Computed values

r²SCAN gives cubic AuNTi₃ [Pm-3m, #221] (+3% biaxial strain in the (001) plane) a D_calc of 8.140 g/cc, a ⟨dNN⟩ of 2.237 Å, a shortest bond length from N to its first coordination sphere of 2.012 Å, a longest N bond length in the first coordination shell of 2.120 Å and an ε⊥ (normal to the (001) plane) of -2.258 %.
rVV10 predicts that C16 Zr2Ni [I4/mcm] has a cell volume per atom of 18.8 Å³ per atom. When it is measured, the volume is 18.47 Å³/atom (diffraction).
r²SCAN predicts that tetragonal Br₄Cs₂I₂MgSr [I4/mmm, #139] has a CBM effective mass of 0.31 m_0.
optB88-vdW gives orthorhombic PdSbSr [Cmcm, #63] a cell volume per atom of 28.0 Å³ per atom.